1. RhSnBr5 (P21): DFT-HSE06 computed E<sub>g</sub> (direct) 2.85 eV
2. InMo<sub>3</sub>O<sub>6</sub> (P1, triclinic): DFT-r2SCAN B<sub>0</sub> 55 GPa
3. GeTe (P63mc): r2SCAN+rVV10 cell volume per atom 37.3 Å³/atom [measured: GeTe (Fm-3m): volume = 27.16 Å³/atom (diffraction)]
4. Bi<sub>2</sub>MgCdZnI<sub>12</sub> (P312, trigonal): DFT-r2SCAN magnetic moment per atom 0.00 Bohr magnetons per atom
5. Cu<sub>3</sub>VO<sub>4</sub> (copper(I) vanadate) (I-42m, tetragonal): PBE0 magnetic moment per atom 0.00 Bohr magnetons per atom
6. KBa<sub>2</sub>MgMn<sub>4</sub>As<sub>5</sub> (P4mm, tetragonal): r2SCAN+rVV10 volumetric mass density 5.04 g/cc, E<sub>compound</sub> − E<sub>competing</sub> phases 21 meV/atom, cohesive energy (E<sub>coh</sub>) 3.74 eV atom⁻¹
7. Na<sub>8</sub>Mg<sub>2</sub>In<sub>4</sub>SnGeTeSe<sub>4</sub>S<sub>11</sub> (P1, triclinic): DFT-HSE06 computed E<sub>g</sub> (direct) 0.74 eV, bandgap calculated with spin–orbit coupling (SOC) 0.69 eV
8. Sr2ScGaSe5 (Cmc21): DFT-r2SCAN B<sub>0</sub> 44 GPa
9. lithium niobate-type magnesium titanate: DFT-PBEsol modulus of rigidity (G) 84 GPa, Young's modulus E 216 GPa
10. Cs<sub>2</sub>Sr<sub>3</sub>Ti<sub>4</sub>O<sub>11</sub>F<sub>2</sub> (Amm2, orthorhombic): r2SCAN+rVV10 cell volume per atom 13.6 Å³/atom
11. IrGaGe (F-43m, cubic): DFT-r2SCAN B<sub>0</sub> 149 GPa
12. Sc<sub>4</sub>Pd<sub>3</sub>Sn (Im-3m, cubic): DFT-r2SCAN modulus of rigidity (G) 36 GPa, Young's modulus E 97 GPa